Calculations on LuLaO3 [P-3m1] with HSE06 yield a calculated electronic band gap of 5.61 eV. As measured, LuLaO3 (Pnma) has an optical gap of 5.6 eV (at an unstated temperature, on a single crystal).
With LDA, we obtain for NiMnP [P-62m] (ε_biax = +1.6% in the (10-10) plane) a calculated electronic band gap of 0.00 eV.
Calculations on jacutingaite (HgPt2Se3) with HSE06 yield a calculated electronic band gap of 0.00 eV.
With PBE, we obtain for a sheet of BiCl3 (in-plane uniaxial ε = -1.6%, ⊥ shortest lattice translation) a calculated electronic band gap of 3.37 eV.
With LDA, we obtain for BiLaTe3 [Cmcm] a calculated electronic band gap of 0.00 eV.
Calculations on Nb2O5 [Pmmn] with LAK yield a calculated electronic band gap of 2.74 eV. As measured, Nb2O5 (phase not stated) has a band gap of 3.4 eV (approximate).
Calculations on GaScN2 [C2] (with the lattice vectors of ScInN2) with r2SCANh yield a calculated electronic band gap of 2.16 eV.
With LDA, we obtain for MoSTe [P3m1] (+0.5% biaxial strain in the (0001) plane) a calculated electronic band gap of 0.00 eV.
Calculations on Pt3W4 [Fmm2] (with the lattice vectors of W4Ag3) with revPBE yield a calculated electronic band gap of 0.00 eV.
With optB86b-vdW, we obtain for MoW2S3Se3 [Cm] (ε_biax = -0.75% in the (001) plane) a calculated electronic band gap of 0.83 eV.
With r2SCAN+rVV10, we obtain for K2CuCl4 [P4/mmm] (remark: not the ground state) a calculated electronic band gap of 0.75 eV.
With PBE, we obtain for TiTaW2Co12 [Amm2] (-0.75% biaxial strain in the (001) plane) a calculated electronic band gap of 0.00 eV.
Calculations on V6O13 [C2/m] (ε_biax = -1.5% in the (001) plane) with HSE03 yield a calculated electronic band gap of 0.00 eV. Measurements on unstrained V6O13 (phase not stated) find a band gap of 0.12 eV (100 K, insulating phase, approximate, angle-integrated photoemission gap, soft X-ray photoemission).
With PBE+D3(BJ), we obtain for PtWS4 [P-6m2] (ε_biax = +2% in the (0001) plane) a calculated electronic band gap of 0.00 eV.
Calculations on B2 NiAl [Pm-3m] (-0.75% biaxial strain in the (001) plane) with PBE yield a calculated electronic band gap of 0.00 eV. In experiments on unstrained NiAl (CsCl structure, Pm-3m), the band gap is 0 eV (metallic, no gap).
Calculations on a sheet of Re3S4Se2 with PBE yield a calculated electronic band gap of 0.00 eV.
Calculations on SiC [Pmm2] (+2.4% biaxial strain in the (010) plane) with PBEsol yield a calculated electronic band gap of 0.00 eV. When unstrained SiC (4H, P63mc) is measured, the band gap is 3.2 eV (scanning tunnelling spectroscopy).
With PBE+D4, we obtain for BiBa2 [I4/mmm] a calculated electronic band gap of 0.00 eV.
Calculations on GeBiInSe4 [I-4m2] with HSE06 yield a calculated electronic band gap of 0.00 eV.
Calculations on CuCo2S4 [Fd-3m] (at 1.5 GPa) with PBEsol yield a calculated electronic band gap of 0.00 eV. In experiments on CuCo2S4 (Fd-3m) at ambient pressure, the band gap is 0 eV (a metal, no gap).
With PBE0, we obtain for zinc-blende AlP [F-43m] (+0.8% biaxial strain in the (110) plane) a calculated electronic band gap of 3.06 eV. Experiment gives unstrained AlP (sphalerite, F-43m) a band gap of 2.5 eV (298 K).
Calculations on AuLi2P [P63/mmc] (ε_biax = -1.2% in the (0001) plane) with PBEsol yield a calculated electronic band gap of 0.00 eV.
Calculations on Al3BiAs2O12 [C2] with PBE0@PBE yield a calculated electronic band gap of 4.24 eV.
With HSE06@PBE, we obtain for HfSiO4 [Cmmm] a calculated electronic band gap of 3.71 eV. Measurements on HfSiO4 (amorphous) find a band gap of 6.0 eV.